## Cu2SnSSe2 (Cmc21)
M06-HF results
calculated band gap: 6.0 eV

## NaLuS2 (R-3m), -3% biaxial strain in the (0001) plane
mBJ results
calculated band gap: 3.2 eV

## Zr2TiAg (P42/mmc)
r2SCAN+SOC results
calculated band gap: 0.0 eV

## Rb3AuBr2 (I4/mmm)
MS1 results
calculated band gap: 3.3 eV

## NiRu (Pm-3m), constrained to the NiMn lattice
HSE results
calculated band gap: 0.0 eV

## stannite CZTSe, +2% equibiaxial strain in (110)
r2SCAN+D3(BJ) results
calculated band gap: 0.0 eV
lab value: unstrained Cu2ZnSnSe4 (I-4): band gap 1.0 eV

## ordered AlAs0.5Sb0.5 (P3m1), external pressure of 1 GPa
M06-2X results
calculated band gap: 3.0 eV

## MgCd4Se2Te3 (R3m), external pressure of 4 GPa
B3PW91 results
calculated band gap: 1.7 eV